Computed values

Crystal; Symmetry; Case; observed; Method; Result
rutile tungsten dioxide; -; -; -; LDA; "density of states within about 0.2 eV of the Fermi level 0.261 states/eV per atom; energy relative to the P63/mmc structure 14.83 meV/atom"
Li4MnCo3O8; No. 166; (0001) in-plane biaxial strain of -3%; -; optB88-vdW; largest spin moment on one atom 2.071 μB
HfMoCN; No. 156; (0001) in-plane biaxial strain of +1.5%; -; TPSS; "density of states within about 0.2 eV of the Fermi level 0.416 states/eV per atom; mean Fermi velocity 3.848 10⁵ m/s"
rocksalt yttrium arsenide; -; -; volume 24.21 Å³/atom (diffraction); SevenNet-l3i5 (machine-learned potential); volume 24.9 Å³ per atom